First-principles data

With HSE06+D3(BJ), we obtain for Sn substituting for Ti in ordered TiCl₁.₅I₁.₅ in Amm2 (site fraction 1/8) (remark: doubtful: the cells may differ in a second way, such as a distortion that only some of them made, so their differences needn't come from the stated change) a theoretical width of the largest electronic gap close to EF of 1.204 eV, a theoretical HOMO-LUMO gap of 1.204 eV, a total magnetization of the cell of 4 μB and a highest spin magnetic moment among all atomic sites of 0.947 μB.
Calculations on Ir substituting for Cu (site 1 of 2) in enargite-type Cu₃PSe₄ (site fraction 1/12) with hybrid DFT (HSE06) yield a theoretical width of the largest electronic gap close to EF of 0.637 eV and a theoretical HOMO-LUMO gap of 0.637 eV. Experimentally, undoped Cu3PSe4 (Pmn21) has a band gap of 1.35 eV (optical band gap).
Calculations on InAl₂N₃ in Cc with DD-RSH-CAM yield a theoretical width of the largest electronic gap close to EF of 3.755 eV and a theoretical HOMO-LUMO gap of 3.755 eV.
Calculations on Zn substituting for Cu in CuNbO₃ in P1̄ (site fraction 1/6) with DSH yield a theoretical width of the largest electronic gap close to EF of 1.537 eV, a theoretical HOMO-LUMO gap of 1.537 eV, a total magnetization of the cell of 1 μB and a highest spin magnetic moment among all atomic sites of 0.245 μB. As measured, undoped CuNbO3 (monoclinic, C2/m) has a band gap of 2.0 eV.
With DD-RSH-CAM, we obtain for Rb₃MnH₅ in I4/mcm (remark: not the ground state) a theoretical width of the largest electronic gap close to EF of 5.252 eV, a theoretical HOMO-LUMO gap of 5.252 eV and a highest spin magnetic moment among all atomic sites of 4.605 μB.
With DFT (PBEsol), we obtain for LaAuO₃ in P2₁/m a theoretical width of the largest electronic gap close to EF of 1.682 eV and a theoretical HOMO-LUMO gap of 1.682 eV.
With DFT (PBEsol), we obtain for perovskite CaTiO₃ in Pnma a theoretical width of the largest electronic gap close to EF of 2.428 eV and a theoretical HOMO-LUMO gap of 2.428 eV. Measurements on CaTiO3 (Pnma) find a band gap of 3.49 eV (perovskite, commercial sample).
With DFT (r2SCAN), we obtain for Se substituting for Cd in CdSiP₂ chalcopyrite (site fraction 1/10) a theoretical width of the largest electronic gap close to EF of 1.376 eV and a theoretical HOMO-LUMO gap of 1.376 eV. When undoped CdSiP2 (chalcopyrite, I-42d) is measured, the band gap is 2.2 eV (298 K).
Calculations on C substituting for O (4-fold site) in high-pressure clinoenstatite (MgSiO₃) in C2/c (doped with 4.17% carbon) with DSH yield a theoretical width of the largest electronic gap close to EF of 5.918 eV, a theoretical HOMO-LUMO gap of 5.918 eV, a total magnetization of the cell of 2 μB and a highest spin magnetic moment among all atomic sites of 0.978 μB. Experiment gives undoped MgSiO3 (enstatite, Pbca) a band gap of 8.8 eV (300 K, normal-incidence specular reflectance).
Calculations on a neutral Se antisite on the S site in ordered PbS₀.₂₅Se₀.₂₅Te₀.₅ in P2/m (32 atoms/cell) with DFT-LDA yield a theoretical width of the largest electronic gap close to EF of 0.540 eV and a theoretical HOMO-LUMO gap of 0.540 eV.
Calculations on Se substituting for O (next to 5 Ca and 1 Mg) in Ca3MgO4 in Cmmm (1 in 16) with GW (G0W0@PBEsol) yield a theoretical width of the largest electronic gap close to EF of 4.954 eV and a theoretical HOMO-LUMO gap of 4.954 eV.
Calculations on Hg substituting for Cu in MgCu₂SiSe₄ in Pmn2₁ (site fraction 1/8) with r²SCAN+rVV10 yield a theoretical width of the largest electronic gap close to EF of 0.799 eV and a theoretical HOMO-LUMO gap of 0.000 eV.
With DFT (r2SCAN), we obtain for Y₂MnS₄ in I4₁/amd a theoretical width of the largest electronic gap close to EF of 1.431 eV and a theoretical HOMO-LUMO gap of 1.431 eV.
Calculations on Re₃Cl₈F in P1 (two dopants in close proximity) with r²SCAN+rVV10 yield a theoretical width of the largest electronic gap close to EF of 0.943 eV and a theoretical HOMO-LUMO gap of 0.943 eV.
With hybrid DFT (HSE06), we obtain for a neutral In antisite on the Ga site (site 1 of 5) in InGa₅Sb₆ in P3m1 (48 atoms/cell) a theoretical width of the largest electronic gap close to EF of 0.466 eV and a theoretical HOMO-LUMO gap of 0.466 eV.
Calculations on Cu2CdSiSe2Te2 in Fmm2 with DFT (r2SCAN) yield a theoretical width of the largest electronic gap close to EF of 0.565 eV and a theoretical HOMO-LUMO gap of 0.565 eV.
Calculations on Rb₂TiBr₆ in Fm3̄m with hybrid DFT (HSE06) yield a theoretical width of the largest electronic gap close to EF of 2.629 eV and a theoretical HOMO-LUMO gap of 2.629 eV.
Calculations on Sn3Pt2S8Se2 in P3m1 with HSE06+D3(BJ) yield a theoretical width of the largest electronic gap close to EF of 1.086 eV and a theoretical HOMO-LUMO gap of 1.086 eV.
Calculations on a neutral Ba vacancy in Ba2Lu2O5 in Ima2 (36-atom cell) with DSH yield a theoretical width of the largest electronic gap close to EF of 2.900 eV, a theoretical HOMO-LUMO gap of 0.690 eV and a highest spin magnetic moment among all atomic sites of 0.621 μB.
With hybrid DFT (HSE06), we obtain for C substituting for N (site 1 of 7) in Ga₂Al₅N₇ in R3m (doped with 4.76% carbon) (remark: doubtful) a theoretical width of the largest electronic gap close to EF of 2.535 eV, a total magnetization of the cell of 1 μB and a highest spin magnetic moment among all atomic sites of 0.325 μB.
With PBEsol+D3, we obtain for stannite Cu2ZnSiTe4 in I-42m a theoretical width of the largest electronic gap close to EF of 0.294 eV and a theoretical HOMO-LUMO gap of 0.294 eV. As measured, it has a band gap of 1.47 eV (stannite, 300 K, direct).
Calculations on the neutral O vacancy (4-fold site) in BaFeS₂O₈ in P3̄ (36 atoms/cell) with HISS (remark: doubtful) yield a theoretical width of the largest electronic gap close to EF of 5.712 eV.
With hybrid DFT (HSE06), we obtain for Pb substituting for In in ordered In₀.₁₂₅Al₀.₈₇₅As in Pmm2 (site fraction 1/4) a theoretical width of the largest electronic gap close to EF of 1.267 eV and a theoretical HOMO-LUMO gap of 0.000 eV.
Calculations on Br substituting for S in KLiS in P6₃/mmc (site fraction 1/8) with hybrid DFT (HSE06) (remark: doubtful: the moment doesn't fit the electron count, so bands are partly filled on this k-mesh) yield a theoretical width of the largest electronic gap close to EF of 2.966 eV, a theoretical HOMO-LUMO gap of 0.000 eV, a total magnetization of the cell of 0.750 μB and a highest spin magnetic moment among all atomic sites of 0.008 μB.
Calculations on Cd substituting for Zn (next to 4 S) in ordered ZnS₀.₇₅Te₀.₂₅ in P4̄m2 (site fraction 1/16) with DD-RSH-CAM yield a theoretical width of the largest electronic gap close to EF of 2.431 eV and a theoretical HOMO-LUMO gap of 2.431 eV.
Calculations on Fe substituting for Pb in α-PbO₂ (doped with 12.5% iron) with PBE0 (remark: doubtful: the cell isn't fully relaxed) yield a theoretical width of the largest electronic gap close to EF of 1.028 eV, a theoretical HOMO-LUMO gap of 1.028 eV, a total magnetization of the cell of 4 μB and a highest spin magnetic moment among all atomic sites of 3.456 μB. When undoped PbO2 (β, P42/mnm) is measured, the optical gap is 1.7 eV.
With HISS, we obtain for a neutral Sc vacancy in BaScAsO5 in C2/c (32-atom cell) a theoretical width of the largest electronic gap close to EF of 3.021 eV, a theoretical HOMO-LUMO gap of 0.527 eV, a total magnetization of the cell of 3 μB and a highest spin magnetic moment among all atomic sites of 0.844 μB.
Calculations on beta-InSe in P6₃/mmc with GW (G0W0@r²SCAN) yield a theoretical width of the largest electronic gap close to EF of 1.413 eV and a theoretical HOMO-LUMO gap of 1.413 eV. As measured, it has a band gap of 1.34 eV (12 K, photoluminescence).
Calculations on Ru substituting for Bi in SrBi2O6 in P-31m (1 in 6) with DD-r²SCANH yield a theoretical width of the largest electronic gap close to EF of 3.259 eV, a theoretical HOMO-LUMO gap of 3.259 eV, a total magnetization of the cell of 3 μB and a highest spin magnetic moment among all atomic sites of 1.889 μB. Experiment gives undoped SrBi2O6 (P-31m) an optical gap of 2.0 eV (diffuse reflectance).
With hybrid DFT (HSE06), we obtain for V substituting for Zr (site 2 of 2) in Y4Zr3O12 in P-1 (1 in 6) a theoretical width of the largest electronic gap close to EF of 3.209 eV, a theoretical HOMO-LUMO gap of 3.209 eV, a total magnetization of the cell of 1 μB and a highest spin magnetic moment among all atomic sites of 0.831 μB.
With hybrid DFT (HSE06), we obtain for a neutral In vacancy (site 3 of 3) in In5GaP6 in C222 (24-atom cell) a theoretical width of the largest electronic gap close to EF of 1.153 eV and a theoretical HOMO-LUMO gap of 0.000 eV.
Calculations on Cr substituting for Mo in ZnMoO4 in P21/c (1 in 4) with CAM-B3LYP (remark: doubtful: the cell isn't fully relaxed) yield a theoretical width of the largest electronic gap close to EF of 7.885 eV and a theoretical HOMO-LUMO gap of 7.885 eV. Measurements on undoped ZnMoO4 (wolframite, P2/c) find a band gap of 3.22 eV.